PBE gives chalcopyrite copper gallium diselenide (biaxially strained by +3% in the (001) plane) an ε⊥ (normal to the (001) plane) of -3.438 %. CHGNet 0.3.0 (machine-learned potential) gives InGa3O6 (Cm) (+3.6% biaxial strain in the (100) plane, other dimensions held) an energy difference ΔE with respect to the unstrained lattice of 24.77 meV/atom and a mean in-plane stress (negative in compression) of 8.345 GPa. PBEsol predicts that trigonal AlMoN₂ (P-3m1) (fixed CrMoN₂ cell) has a mean nearest-neighbour (NN) spacing of 2.039 angstrom and an Al-site bond length averaged over the 6 nearest neighbours of 1.991 angstrom. PBE+D3(BJ) gives hexagonal tantalum diselenide (P6₃/mmc) (at 4 gigapascals) a dilatation ΔV/V of -6.633 %. PBEsol predicts that rhombohedral CaY₂CrO₆ (R-3) has an electronic density of states near the Fermi level (within about 0.2 eV) of 0.561 states/eV per atom, a spin polarisation in the vicinity of the Fermi level of 100 % and a maximum atom-resolved spin moment of 1.859 μB. Tersoff (force field) predicts that hexagonal ordered Si₀.₅Ge₀.₅ (P6₃/mmc) (+1.2% axial strain in the [11-20] direction) has an energy difference ΔE with respect to the unstrained lattice of 1.371 meV/atom and a uniaxial stress σ (positive in tension) of 1.730 GPa. PET-OMAD-S (machine-learned potential) predicts that trigonal CdZn₂Te₃ (P3m1) has an elastic constant C44 of 17.07 GPa, an isotropic Poisson ratio (VRH) of 0.311, a longitudinal sound speed in the polycrystalline material of 3.500 km s⁻¹, a polycrystalline shear wave velocity of 1.833 km s⁻¹ and an elastic Debye temperature θD of 196.4 K. PET-OMAD-S (machine-learned potential) gives a two-dimensional (2D) nanosheet of ordered TlCl₀.₅I₀.₅ (+3% in-plane biaxial strain) an energy difference ΔE with respect to the unstrained lattice of 8.978 meV/atom and a mean in-plane 2D stress (positive = tensile) of 0.804 N/m. SevenNet-l3i5 (machine-learned potential) predicts that SrZrZn4Si4 (P4mm) (remark: doubtful: it relaxed to a cell whose proportions differ from the given one's by over 8%) has a heat of formation of -0.19 eV atom⁻¹. r2SCAN predicts that a two-dimensional (2D) nanosheet of bismuth sulfide has an ionization energy of 6.68 eV. PBEsol predicts that HfSi (Cmmm) has an atomic volume of 17.0 Å^3/atom. Measurements on HfSi (Pnma) find a volume of 16.97 Å³/atom (diffraction). PBEsol gives cubic Al₃S₄ (Fd-3m) an a-axis lattice constant of 9.995 angstrom, a ρ_calc of 2.783 g cm⁻³, a mean nearest-neighbour (NN) spacing of 2.330 angstrom, a minimum first-shell coordination distance d_min of Al of 2.291 angstrom and a first-shell Al bond distance (max.) of 2.428 angstrom. PBE+D3(BJ) gives InGaSe2 (P63mc) (-1% biaxial strain in the (0001) plane) a calculated VBM–CBM gap of 0.64 eV. PBEsol gives cubic perovskite CaHfO3 (Pm-3m) an average electron effective mass of 0.50 m₀. optB88-vdW gives InAl6N5As2 (Imm2) an electronic density of states near the Fermi level (within about 0.4 eV) of 0.169 states/eV per atom. CHGNet 0.3.0 (machine-learned potential) predicts that Ti3SeS2 (Cm) (-1.6% uniaxial strain along [100]) has an atomic volume of 15.7 Å^3/atom.